## TaVSe₅ in I4mm, tetragonal
PBEsol results
density of states within about 0.2 eV of the Fermi level: 0.635 states/eV per atom
spin polarisation near the Fermi level: 19.09 %
largest spin moment on one atom: 0.605 μB

## PbGeO2 in Cmc21
PBE results
energy of formation: -1.08 eV/atom

## ScSbSeTe₂, 2D slab
HSE06 results
calculated band gap: 1.46 eV

## ordered Ge₀.₅Si₀.₅O₂ in I4₁md, tetragonal, (001) plane strained biaxially by -0.5%
rigid-ion Morse (force field) results
energy relative to the unstrained cell: 0.636 meV/atom
mean in-plane stress, positive in tension: -2.314 GPa

## ThRh₃ in Pm-3m, cubic
r2SCAN+SOC results
volume: 17.3 Å³/atom
lab value: volume = 18.17 Å³/atom (diffraction)

## CaMn₃Ir₄O₁₂ in Im-3, cubic
r2SCAN results
largest spin moment on one atom: 3.940 μB

## SnGeSe2 in Cm
LDA results
mean distance from the Se site to its 6 nearest neighbours: 2.863 Å

## Sb₂O₂ClBr, 2D slab
PBEsol+D3 results
electron affinity: 4.93 eV